C4Mo2NbTa (Cm)
functional: HSE06 hybrid DFT
theoretical bandgap: 0.00 eV

GaAl2N3 (C2/m), (100) surface, 18.5 Å film
functional: HSEsol
theoretical bandgap: 3.11 eV
measured: GaAl2N3 (alloy, P63mc): band gap = 4.87 eV (film, optical transmittance and reflectance)

AgCu2, (11-20) slab, t_film ≈ 8 Å, surface ∥ parent {211}_cubic
functional: HSE06 hybrid DFT
theoretical bandgap: 0.00 eV

BaPtZn3 (010) surface (Cmc21), film thickness 6.0 Å
functional: r2SCAN+SOC
theoretical bandgap: 0.00 eV

HgTeCl (P-1), sheet, 1 layer
functional: evGW0@r2SCAN
theoretical bandgap: 3.31 eV

AuCs3Ge4 (001) surface (Pmmn), film thickness 12.2 Å
functional: vdW-DF3-opt1
theoretical bandgap: 0.56 eV

TaSn2 (I4/mcm), (101) surface, 10.8 Å film
functional: MS-PBEl
theoretical bandgap: 0.00 eV

O6SnSr2Zr (P21/c)
functional: HISS
theoretical bandgap: 6.97 eV